With r²SCAN, we obtain for MgHg3SeTe3 [R3m] (-1.6% biaxial strain in the (0001) plane) (remark: without LO-TO splitting) a maximum zone-center phonon frequency (no LO-TO splitting) of 262 cm-1.
With revPBE0, we obtain for Ba3Hf2O7 [I4/mmm] a volume of 16.0 Å³/atom.
Calculations on rhombohedral AgAuCl6 [R-3, rhombohedral] (-0.5% biaxial strain in the (0001) plane) with HSE06 yield a cell length a of 6.357 Å, a c-axis lattice parameter of 17.29 Å, a theoretical density of 4.262 g/cm^3, an average distance from each atom to its closest neighbor of 2.386 Å, a d_min(Ag–first shell) of 2.729 Å and a longest center-to-vertex distance in the Ag coordination polyhedron of 2.729 Å.
Calculations on monoclinic AuNaPbTe2 [P2/c, monoclinic] with PBEsol yield a direction-averaged hole mass mh (harmonic mean) of 0.424 m_e, a G_VRH of 9.54 GPa, a Young's modulus E in the Hill approximation of 25.59 GPa, a VRH Poisson's ratio of 0.342, a vL (polycrystal) of 2.334 km/s and a transverse wave speed cT in a polycrystalline solid of 1.145 km/s.
Calculations on monoclinic La2MgPt2 [C2/m, monoclinic] with PET-MAD-S 1.6 (machine-learned potential) yield a volume of 23.9 Å³/atom.
With HSEsol, we obtain for orthorhombic ordered Ge0.5Si0.5O2 [Cmmm, orthorhombic] (-3% biaxial strain in the (001) plane) a calculated minimum direct band gap of 5.691 eV.
With r²SCAN, we obtain for orthorhombic zirconium germanate [Cmmm, orthorhombic] a formation energy of -2.71 eV per atom.
Calculations on tetragonal indium bismuthide [P4/nmm, tetragonal] (+0.8% biaxial strain in the (001) plane) with PBEsol (remark: doubtful) yield a D(E) averaged from about 0.2 eV below to about 0.2 eV above EF of 0.293 states/eV per atom.
Calculations on tetragonal O4SiW [I41md, tetragonal] (on the lattice of RuWO4) with r²SCAN yield a lowest zone-centre optic mode frequency (negative when imaginary) of -303.1 cm-1.
Calculations on monoclinic Ba6Bi3Br2I [C2/m, monoclinic] with SevenNet-l3i5 (machine-learned potential) yield a formation energy of -1.44 eV per atom.
Calculations on monoclinic Ga4Nb3Pd4Zr [Cm, monoclinic] with PBEsol yield a volume of 15.5 Å³/atom.
Calculations on wurtzite boron phosphide with PET-OMAD-S (machine-learned potential) yield a volume of 11.6 Å³/atom. When BP (F-43m) is measured, the volume is 11.68 Å³/atom (diffraction).
Calculations on monoclinic Au5Ge [C2/m, monoclinic] with HSE06 (remark: doubtful: it relaxed to a cell whose proportions differ from the given one's by over 8%) yield a formation energy of 0.07 eV per atom.
With r2SCAN+D3(BJ), we obtain for orthorhombic PdPt3Si4Ti2Zr2 [Fmm2, orthorhombic] a volume of 17.6 Å³/atom.
With HSE06, we obtain for tetragonal AgTa2 [I4/mmm, tetragonal] a D(E) averaged from about 0.2 eV below to about 0.2 eV above EF of 0.506 states/eV per atom and a mean Fermi velocity ⟨vF⟩ of 6.137 10⁵ m/s.
Calculations on orthorhombic Au2BrCs3 [Immm, orthorhombic] with HSE06 (remark: without LO-TO splitting) yield a maximum zone-center phonon frequency (no LO-TO splitting) of 68 cm-1.